As measured, unstrained YNbO4 (C2/c) has a volume of 12.22 Å³/atom (diffraction). Calculations on tetragonal YNbO₄ (ε_[001] = +1.5%, uniaxial) with r²SCAN+D3(BJ) yield a volume of 12.4 Å³/atom. With HSE, we obtain for MgCuZn₃O₅ (space group Imm2) a net moment of 0.10 μB/atom. Calculations on Ti₂CSb (space group R3̄m) with HSE (remark: doubtful: it includes the strain energy of another functional's geometry) yield an energy of formation of -0.75 eV/atom. Calculations on Ba₂CdTeO₆ (space group R3̄) ((0001) plane strained biaxially by +3.6%) with r²SCAN yield a static permittivity of 19.1. With GGA-PBEsol, we obtain for BaCa₂SrTaNbO₉ (space group P3m1) a mean electron mass of 0.77 m_e. With GGA-PBEsol, we obtain for ordered CaCd₁.₅Zn₀.₅O₃ (space group C2) a mean electron mass of 0.33 m_e. Calculations on Sr₂CN₂Cl₂ (space group C2/m) with r²SCAN yield a lowest optical phonon at the zone centre (negative if imaginary) of 90.57 cm⁻¹, a mean lattice thermal conductivity at 300 K of 4.305 W/(m K) and a mean lattice thermal conductivity at 300 K with a single isotope of each element of 4.344 W/(m K). With GGA-PBEsol, we obtain for Ni₅Au (space group P4/mmm) a density of states within about 0.2 eV of the Fermi level of 1.590 states/eV per atom, a spin polarisation near the Fermi level of -75.14 %, a shear modulus (Hill average) of 78.78 GPa, a Young's modulus (Hill average) of 210.4 GPa, an elastic constant C11 of 330.6 GPa and an elastic constant C12 of 141.8 GPa. Calculations on VZn7 (space group Fm-3m) with PET-OMat-S (machine-learned potential) yield a longitudinal speed of sound in a polycrystal of 4.104 km/s, a transverse speed of sound in a polycrystal of 2.091 km/s and an elastic Debye temperature of 285.2 K. Calculations on ordered Cd₀.₄Hg₀.₂Zn₀.₄Se (space group R3m) with GGA-PBEsol yield a lowest optical phonon at the zone centre (negative if imaginary) of 21.94 cm⁻¹ and a mean lattice thermal conductivity at 300 K of 1.848 W/(m K). With GGA-PBEsol, we obtain for BaGa (space group R3̄m) (ε_[112̄0] = -1.5%, uniaxial) a volume of 37.0 Å³/atom. Experiment gives unstrained V (Im-3m) a band gap of 0 eV (a metal, no gap). With BLYP, we obtain for bcc V (ε = +1.5% along [111], all other strain components zero) a computed band gap of 0.00 eV.